Calculations on LaAu3C3 (P21/m) with r²SCAN yield an average volume per atom of 16.9 Å3/atom.
With r²SCAN, we obtain for Na6Cd2O2(O2)3 (R3m) an average volume per atom of 12.8 Å3/atom.
With r²SCAN+U+rVV10, we obtain for SnVO2 (P1) an average volume per atom of 14.7 Å3/atom.
With r²SCAN+U, we obtain for triclinic V3O4 (P-1, no. 2) an average volume per atom of 10.4 Å3/atom.
With r²SCAN+rVV10, we obtain for triclinic MgGaAt5 (P-1, no. 2) an average volume per atom of 40.2 Å3/atom.
Calculations on monoclinic W3Ru3Cd (Pm, no. 6) with r²SCAN yield an average volume per atom of 15.7 Å3/atom.
With r²SCAN, we obtain for hexagonal HfPdGe (P63mc, no. 186) an average volume per atom of 17.4 Å3/atom.
With r²SCAN, we obtain for Sr5VSb4 (P1) an average volume per atom of 33.7 Å3/atom.
Calculations on CoNbF6 (P21/c) with r²SCAN+U yield an average volume per atom of 14.4 Å3/atom.
With r²SCAN+U, we obtain for A-site-ordered perovskite BiCu3Fe4O12 an average volume per atom of 10.2 Å3/atom.
Calculations on triclinic Hg2MnF6 (P-1, no. 2) with r²SCAN+U+rVV10 yield an average volume per atom of 14.3 Å3/atom.
With HSE06+D3, we obtain for triclinic VSb2Se7 (P-1, no. 2) an average volume per atom of 26.9 Å3/atom.
Calculations on Ba3YInSb4 (P21/c) with r²SCAN yield an average volume per atom of 40.7 Å3/atom.
With r²SCAN, we obtain for monoclinic Cs2LiCu2Fe2TaSe8 (P2, no. 3) an average volume per atom of 30.9 Å3/atom.
Calculations on Mn2ZnAs2 (Ibam) with r²SCAN yield an average volume per atom of 20.9 Å3/atom. Measurements on Mn2ZnAs2 (P-3m1) find a volume of 19.13 Å³/atom (diffraction).
With r²SCAN+rVV10, we obtain for tetragonal La3NbS5 (P4/mmm, no. 123) an average volume per atom of 24.4 Å3/atom.
Calculations on tetragonal MnFe2Pt (P4/mmm, no. 123) with r²SCAN yield an average volume per atom of 13.8 Å3/atom.
With r²SCAN+U, we obtain for AgCuF3 (P-1) an average volume per atom of 12.4 Å3/atom.
Calculations on Al2SeO6 (P321) with HSE06 yield an average volume per atom of 8.8 Å3/atom.
With r²SCAN+rVV10, we obtain for triclinic CoAu2Te5 (P-1, no. 2) an average volume per atom of 25.6 Å3/atom.
With r²SCAN+rVV10, we obtain for Y2TiS5 (Pnma) (no spin) an average volume per atom of 19.1 Å3/atom.
With r²SCAN+rVV10, we obtain for MgSn3As2Br2 (P-3m1) an average volume per atom of 26.1 Å3/atom.
With r²SCAN, we obtain for FeOsO4 (P-421m) an average volume per atom of 10.5 Å3/atom.
With r²SCAN+rVV10, we obtain for orthorhombic SnIr2O6 (Pbcn, no. 60) an average volume per atom of 11.0 Å3/atom.